Calculated properties

PBE+D3 predicts that hexagonal AlLiPI (P6₃mc, hexagonal) has a volume of 26.2 Å³ per atom.

MACE-MPA-0 (machine-learned potential) predicts that Sn2HfRuO6 (C2/m) has a volume of 13.2 Å³ per atom.

MACE-MPA-0 (machine-learned potential) predicts that trigonal SnMnNP (P3m1, trigonal) has a volume of 16.8 Å³ per atom.

DFT (PBEsol) predicts that Cs2Pd3Se4 (Fddd) has a volume of 28.2 Å³ per atom.

DFT-LDA gives cubic perovskite TlGeI₃ a volume of 36.9 Å³ per atom.

MACE-MPA-0 (machine-learned potential) gives face-centered cubic Pt a volume of 15.7 Å³ per atom. Measurements on Pt (Fm-3m) find a volume of 15.08 Å³/atom (diffraction).

MACE-MPA-0 (machine-learned potential) predicts that cubic tin telluride SnTe₂ (Fd-3m, cubic) has a volume of 33.9 Å³ per atom.

DFT (PBE) gives tetragonal Ni-Bi compound NiBi₄ (P4/nbm, tetragonal) a volume of 27.6 Å³ per atom.

DFT-LDA gives SiSn (F-43m) a volume of 26.7 Å³ per atom.

SevenNet-l3i5 (machine-learned potential) gives trigonal ordered In₀.₅Al₀.₅N (P3m1, trigonal) a volume of 13.3 Å³ per atom.

PET-OMAD-S (machine-learned potential) predicts that orthorhombic indium gallium aluminum phosphide InGaAlP₃ (Imm2, orthorhombic) ((001) biaxial strain, ε = +2%) has a volume of 22.3 Å³ per atom.

revPBE predicts that T′-CuLa₂O₄ (pressurized to 2 GPa) has a volume of 14.7 Å³ per atom. Experimentally, CuLa2O4 (Cmce) at ambient pressure has a volume of 13.63 Å³/atom (diffraction).

DFT (PBE) predicts that rhombohedral titanium vanadium oxide TiVO₃ (R3c, rhombohedral) ((10-10) biaxial strain, ε = -1%) has a volume of 10.2 Å³ per atom.

PBEsol+U predicts that cubic PbHfO3 (Pm-3m) has a volume of 13.9 Å³ per atom. When PbHfO3 (Pbam) is measured, the volume is 14.10 Å³/atom (100 K, diffraction).

PET-OMat-S (machine-learned potential) predicts that Zr2AgCuSi4 (P-4m2) (-1% uniaxial strain along [110]) has a volume of 16.3 Å³ per atom.

MACE-MPA-0+D3(BJ) (machine-learned potential) gives cubic rubidium bismuth chloride Rb₃BiCl₆ (Fm-3m, cubic) a volume of 37.8 Å³ per atom.

PET-OMAD-S+D3(BJ) (machine-learned potential) predicts that orthorhombic lithium vanadium oxide Li₃VO₄ (Pnma, orthorhombic) (uniaxially strained by -3% along [001]) has a volume of 10.2 Å³ per atom. Experimentally, unstrained Li3VO4 (Pmn21) has a volume of 10.65 Å³/atom (diffraction).

DFT-LDA gives orthorhombic Zr-Al-Pb compound ZrAlPb₂ (Pmma, orthorhombic) a volume of 22.9 Å³ per atom.

DFT (PBE) predicts that monoclinic NiCoGeSi (P2₁, monoclinic) (uniaxially strained by +2.4% along [100]) has a volume of 12.1 Å³ per atom.

rev-vdW-DF2 gives hexagonal tin molybdenum selenide SnMoSe₄ (P-6m2, hexagonal) a volume of 23.0 Å³ per atom.

PET-OMAD-S+D3(BJ) (machine-learned potential) predicts that AgLi2F3 (Immm) (at 4.5 GPa) has a volume of 9.8 Å³ per atom.

MEAM (force field) gives rhombohedral Co-Pd compound CoPd (R-3m, rhombohedral) (uniaxially strained by +2% along [0001]) a volume of 13.2 Å³ per atom.

PET-OMAD-S (machine-learned potential) gives Ta2W (Fmmm) (-0.75% uniaxial strain along [100]) a volume of 16.9 Å³ per atom.

DFT (PBEsol) predicts that L10 GaTi ((001) biaxial strain, ε = -2.4%) has a volume of 14.7 Å³ per atom.

DFT (PBE) predicts that monoclinic Ga₂In₄PAs₅ (C2, monoclinic) has a volume of 27.3 Å³ per atom.

DFT (PBE) predicts that monoclinic hafnium tantalum niobium nitride HfTaNb₂N₄ (C2/m, monoclinic) (uniaxially strained by +1% along [100]) has a volume of 11.1 Å³ per atom.

DFT-LDA predicts that trigonal yttrium gallium nitride Y₃GaN₄ (P3m1, trigonal) (pressurized to 16 GPa) has a volume of 13.8 Å³ per atom.

MACE-MPA-0 (machine-learned potential) gives trigonal gold copper iodide AuCu₅I₆ (P3m1, trigonal) ((11-20) biaxial strain, ε = -1%) a volume of 28.9 Å³ per atom.

DFT (PBE) predicts that hexagonal AlHf₆SiC₄ (P-6m2, hexagonal) has a volume of 15.0 Å³ per atom.

PET-OMAD-S (machine-learned potential) gives rhombohedral Al₅BN₆ (R3, rhombohedral) a volume of 9.6 Å³ per atom.

DFT (PBEsol) gives tetragonal LaSmSb₂Te₂ (P4mm, tetragonal) ((100) biaxial strain, ε = +1.5%) a volume of 29.7 Å³ per atom.

r2SCAN meta-GGA predicts that orthorhombic ZnCdSeTe (Pmm2, orthorhombic) ((100) biaxial strain, ε = -2.4%) has a volume of 27.7 Å³ per atom.